First-principles data

FeIr4Zn2Ge (P4/mmm)
functional: r²SCAN
net magnetization: 0.56 μ_B/atom

rhombohedral K$_{2}$Sn$_{2}$O$_{3}$, 119Sn Mössbauer spectroscopy
functional: r²SCAN
δ(Sn) relative to CaSnO$_{3}$ or SnO$_{2}$: 2.10 mm/s
nuclear quadrupole splitting of Sn: 1.85 mm/s
zz component of the Sn electric-field-gradient tensor in its principal axis system: -22.4 ×10²¹ V/m²
Sn-site field-gradient asymmetry parameter: 0.00

As2 Pt1 Sr1 (Cmcm, no. 63)
functional: r²SCAN
C44: 23.4 GPa
C55: 27.4 GPa
C66: 37.6 GPa

Li2 Sn1 Te4 Zn1 (Pc, no. 7)
functional: r2SCAN+rVV10
E$_{hull}$: 6 meV per atom
energy of cohesion: 2.94 eV atom⁻¹
density: 4.74 g cm⁻³
heat of formation with spin-orbit effects included: -0.637 eV atom⁻¹

Au1 Cu2 Ge1 S4 (I$\bar{4}$2m, no. 121)
functional: r²SCAN
3d-projected local density of states at the Fermi level per eV per copper atom: 0.82
5d-projected local density of states at the Fermi level per eV per gold atom: 0.72
4s-projected local density of states at the Fermi level per eV per germanium atom: 0.010
4p-projected local density of states at the Fermi level per eV per germanium atom: 0.055
3p-projected local density of states at the Fermi level per eV per sulfur atom: 0.73

Ag1 C1 Ir1 La2 (P4/mmm, no. 123)
functional: r²SCAN
average La Bader charge: 1.55 e
average Ir Bader charge: -0.78 e
average Ag Bader charge: -1.03 e
average C Bader charge: -1.30 e

K2CdSb2 (C2/m)
functional: r2SCAN+rVV10
theoretical VBM–CBM gap: 0.00 eV

B1 Pt2 (Fm$\bar{3}$m, no. 225)
functional: r²SCAN
Re ε$_{r}$ at 633 nm wavelength: -2.4
imaginary relative permittivity (2nk) at 633 nm: 18

Al4 Co1 Pt3 Y2 (P$\bar{4}$m2, no. 115)
functional: r²SCAN
Y 4d electron count per atom (filled states): 1.9
occupied Y 4d band center relative to the Fermi level: -2.58 eV
Co 3d electron count per atom (filled states): 7.9
occupied Co 3d band center relative to the Fermi level: -1.69 eV
Pt 5d electron count per atom (filled states): 9.1
occupied Pt 5d band center relative to the Fermi level: -4.07 eV

In1 Mn1 Nb6 (Pm$\bar{3}$, no. 200)
functional: r²SCAN
niobium site moment: -0.27 Bohr magnetons
manganese site moment: 3.38 Bohr magnetons

F7 K3 Te1 (Cm, no. 8)
functional: r2SCAN + spin-orbit coupling
valence-band spin splitting: 0.00 meV
conduction-electron spin splitting: 36 meV
coefficient α of the linear-in-k spin splitting in the conduction band: 0.18 eV Å

Cr1 Mn3 Se6 (R$\bar{3}$, no. 148)
functional: r²SCAN
incompressibility: 51 GPa

Ta5Sb (Cmmm)
functional: r²SCAN
volume-normalised absorption cross-section of a small spherical particle in water over 400–700 nm: 12 μm²/μm³
volume-normalised absorption cross-section of a small spherical particle in water over 700–1350 nm: 3.8 μm²/μm³

Ce4 N2 S3 (C2/m, no. 12)
functional: r²SCAN
mean Bader basin volume V$_{Bader}$ of Ce: 20.9 Å³
mean Bader basin volume V$_{Bader}$ of N: 17.8 Å³
mean Bader basin volume V$_{Bader}$ of S: 31.7 Å³

Ca4AgGa3 (Pmm2)
functional: r²SCAN
imaginary dielectric function ε$_{2}$ (interband only) at 3 eV: 5.6
imaginary dielectric function ε$_{2}$ (interband only) at 5 eV: 5.0

Al5 Ni1 Ru4 (P4/mmm, no. 123)
functional: r²SCAN
product of resistivity and electron mean free path along the least favourable axis: 15.7 ×10⁻¹⁶ Ω m²

Ga4 Sc3 Zn4 (Immm, no. 71)
functional: r²SCAN
imaginary dielectric function ε$_{2}$ (interband only) at 3 eV: 19
imaginary dielectric function ε$_{2}$ (interband only) at 5 eV: 9.1

B2 C1 Fe2 Y2 (C2/m, no. 12)
functional: r²SCAN
occupied C 2p band center relative to the Fermi level: -3.93 eV

tantalum oxynitride (C2/m, no. 12)
functional: HSE06
theoretical smallest direct gap: 3.66 eV
theoretical E$_{g}$ (with SOC): 3.40 eV
theoretical minimum vertical band gap in the presence of SOC: 3.66 eV
experimental value: smallest direct gap = 2.59 eV (powder, optical), band gap = 2.03 eV (powder, optical)

B4 Mn1 Sc1 (Pbam, no. 55)
functional: r²SCAN
incompressibility: 219 GPa

ordered Ba$_{0.5}$Ca$_{0.5}$CoF$_{4}$ (P$\bar{1}$, no. 2)
functional: r2SCAN+U
largest on-site spin moment (sphere-integrated): 2.60 Bohr magnetons

Al3 Rh1 Zn1 (P2$_{1}$/c, no. 14)
functional: r²SCAN
reflectance at a wavelength of 450 nm: 57 %
reflectance at a wavelength of 550 nm: 57 %
reflectance at a wavelength of 633 nm: 54 %
reflectance at a wavelength of 650 nm: 53 %

Al1 K6 P3 (P2$_{1}$/m, no. 11)
functional: r2SCAN+rVV10
average volume per atom: 28.5 Å3/atom

Cu2IrS4 (Imma)
functional: r²SCAN
volume-normalised absorption cross-section of a small spherical particle in water over 400–700 nm: 17 μm²/μm³
volume-normalised absorption cross-section of a small spherical particle in water over 700–1350 nm: 11 μm²/μm³